crystal	space group	case	functional	remark	V/N [Å^3/atom]	experiment
ZrHfLa₄O₁₀	Amm2	-	DFT-PBEsol	-	17.3	-
Pb4GeS5	I4	-	DFT-PBEsol	-	24.6	-
GeS₂	P4₂/nmc	+3% uniaxial strain along [001]	PET-MAD-S 1.6+D3(BJ) (machine-learned potential)	-	23.0	unstrained GeS2 (I-42d): volume 22.88 Å³/atom (diffraction)
zinc-blende CdS	F-43m	+1% uniaxial strain along [110]	Stillinger-Weber (force field)	-	25.0	unstrained CdS (F-43m): volume 24.81 Å³/atom (diffraction)
Pd₂NdGe₂	I4/mmm	-	DFT-PBEsol	-	18.4	-
NiRh₂	C2/m	-	SevenNet-0 (machine-learned potential)	-	13.3	-
BiBr₂I	C2/m	-	vdW-DF	-	42.8	-
In2Si2O7	C2/m	-4.5% biaxial strain in the (010) plane	DFT-PBEsol	-	11.6	unstrained In2Si2O7 (C2/m): volume 11.89 Å³/atom (300 K, diffraction)
Pt₂Ru₅Si₂Ge₂	P3m1	at 10 GPa	DFT-PBEsol	-	13.9	-
Gd2Co2B3C	P1	at 6 GPa	DFT-HSE06	-	13.1	-
Y3AlTe6	R-3	at 2 GPa	DFT-r2SCAN	-	31.2	-
CrW₂V₅	I4/mmm	at 12 GPa	DFT-r2SCAN	-	13.0	-
NaLiZnO2	P3m1	-1.2% uniaxial strain along [0001]	DFT-r2SCAN	-	10.6	-
ZnNiCoZr	F222	-	PET-OMat-S (machine-learned potential)	doubtful: it relaxed to a cell whose proportions differ from the given one's by over 8%	14.0	-
TaAlO₄	P1	-	PET-MAD-S 1.6+D3(BJ) (machine-learned potential)	-	10.1	TaAlO4 (C2/m): volume 11.73 Å³/atom (diffraction)
WTa₂B₆	R-3m	-	PET-OMat-S (machine-learned potential)	-	9.1	-
ZrSr₂O₂S₂	I4/mmm	-	DFT (LDA)	-	18.3	-
SrRu2S6	P-31m	-	AM05	-	18.5	-
Rh4CuAl5	P4/mmm	-2.4% biaxial strain in the (001) plane	PET-OMat-S (machine-learned potential)	-	13.2	-
CdSiO₃	P2₁/c	-1% uniaxial strain along [010]	PET-OMat-S+D3(BJ) (machine-learned potential)	-	12.9	unstrained CdSiO3 (P21/c): volume 12.62 Å³/atom (293 K, diffraction)
Ga₅AgCu₃	I-4m2	-	DFT-r2SCAN	-	16.2	-
C54 TiGe₂	-	-1.5% uniaxial strain along [010]	DFT-r2SCAN	-	15.6	unstrained TiGe2 (Fddd): volume 15.97 Å³/atom (diffraction)
ZnPb₅STe₅	P3m1	-	r2SCAN+SOC	-	40.8	-
ZrCuLa₃S₇	P6₃	-2.4% biaxial strain in the (10-10) plane	PET-MAD-S 1.6 (machine-learned potential)	doubtful	23.5	-